With DFT (r2SCAN), we obtain for the molybdenum nickel antimonide Mo2NiSb in C2/m a total magnetic moment per atom of 0.0 Bohr magnetons per atom. With r2SCAN+rVV10, we obtain for scheelite-type RbReO4 a cell volume per atom of 18 Å^3/atom. With r2SCAN+rVV10, we obtain for DyAlO3 in Pnma (remark: 4f moments left out) a total magnetic moment per atom of 0.0 Bohr magnetons per atom. Calculations on Sc2Ge2O7 in P-1 (NSP calculation) with r2SCAN+rVV10 yield an E_form of -2.7 eV per atom. Calculations on the (101) face of sodium gallium chloride NaGaCl4 in P212121 with r2SCAN+rVV10 yield an E_surf of 0.2 J/m^2. Calculations on Pb2TeO5 in C2/c with HSE06+D3 yield a cell volume per atom of 14 Å^3/atom. In the lab, Pb2TeO5 (C2/c) shows a volume of 14.66 Å³/atom (diffraction). With r2SCAN+rVV10, we obtain for LaBiO3 in C2/c a bulk elastic modulus of 48 GPa. With DFT (r2SCAN), we obtain for the (10-11) surface of SrCu4As2 in R-3m a WF of 3.8 eV. With DFT (r2SCAN), we obtain for the (310) face of copper palladium selenide CuPd5Se8 in F-43m an E_surf of 0.6 J/m^2. Calculations on cryolite-type Na3CuF6 in P21/c with hybrid DFT (HSE06) yield a calculated smallest valence-to-conduction band separation at the same k-point of 4.47 eV. Calculations on the (001) surface of Ti3O5 in Cmcm with DFT (r2SCAN) yield an E_surf of 1.0 J/m^2. Calculations on YAg16In7B8S32 in I-4 with hybrid DFT (HSE06) yield a calculated electronic band gap of 2.2 eV. With DFT (r2SCAN), we obtain for the strontium protactinium iridium fluoride Sr8Pa3IrF44 in P1 (NSP calculation) a cell volume per atom of 15 Å^3/atom. With RPBE, we obtain for the (111) face of tantalum tungsten boride TaWB2 in Amm2 a DFT (RPBE) adsorption energy for O* of -1.017 eV. With hybrid DFT (HSE06), we obtain for the barium telluride BaTe3 in P-421m an E_form of -1.0 eV per atom. With DFT (r2SCAN), we obtain for CaV3O5 in Cmcm (start: r²SCAN) a r²SCAN bandgap before the G₀W₀ correction of 0.16 eV. Calculations on ordered SnTe0.75Se0.25 in P2/c with r2SCAN+rVV10 yield a cell volume per atom of 30 Å^3/atom. Calculations on Sr15MgGe16O48 in Cm with r2SCANh yield a cell volume per atom of 11 Å^3/atom. With DFT (r2SCAN), we obtain for intermetallic YAg8 in I4/mmm a total magnetic moment per atom of 0.0 Bohr magnetons per atom. Calculations on FeIr in Pm-3m with DFT (r2SCAN) yield a ρ of 15.41 g/cc, a ΔE vs. competing phases of -56 meV per atom, an atomization energy per atom of 6.09 eV per atom and a density of states at the Fermi energy of 0.24 per eV per atom. With hybrid DFT (HSE06), we obtain for the thallium lanthanum chloride Tl2LaCl5 in Pnma a calculated smallest valence-to-conduction band separation at the same k-point of 4.73 eV, a calculated SOC-corrected band gap of 4.40 eV, a ρ of 4.90 g/cc and a ΔE vs. competing phases of -23 meV per atom. In experiments on Tl2LaCl5 (Pnma), the density is 5.17 g/cm³ (single crystal, 3% Ce-doped). Calculations on LuCoAl in Amm2 with DFT (r2SCAN) yield an average vacancy-set energy of 1.50 eV. With hybrid DFT (HSE06), we obtain for intermetallic Ca2Cu in Pnma a calculated electronic band gap of 0.0 eV. Calculations on the (1-10) face of lead vanadium sulfide Pb15VS48 in P1 with r2SCAN+rVV10 (remark: perhaps lowered by a distortion) yield an E_surf of 0.3 J/m^2.